First-principles data

1. Ti₂CO (R3̄m), (112̄0) biaxial strain, ε = -2%: DFT (PBE) volume 9.8 Å^3/atom
2. W₂MoCrC₄ (tungsten molybdenum chromium carbide) (Pmm2), Pmm2-ordered, unlike-pair fraction 44%: DFT (PBEsol) volume 9.8 Å^3/atom
3. Mg₂SnSiO₆ (R3): MACE-MPA-0 (machine-learned potential) volume 10.4 Å^3/atom
4. B2 RuAl (Pm3̄m), (001) biaxial strain, ε = -2%: DFT (PBEsol) volume 12.9 Å^3/atom [measured: unstrained RuAl (Pm-3m): volume = 13.39 Å³/atom (diffraction)]
5. HfPdSe₄ (hafnium palladium selenide) (P2/m): rev-vdW-DF2 volume 22.7 Å^3/atom
6. HfZr₃O₈ (hafnium zirconium oxide) (Pmm2), (010) biaxial strain, ε = +1%: PET-OMat-S (machine-learned potential) volume 11.6 Å^3/atom
7. trigonal Te (P3121), -2.4% biaxial strain in the (0001) plane: r2SCAN+D3(BJ) volume 32.9 Å^3/atom [measured: unstrained Te (P3121): volume = 33.94 Å³/atom (diffraction)]
8. W3Ag (P2/m), at 7.5 GPa: rev-vdW-DF2 volume 15.8 Å^3/atom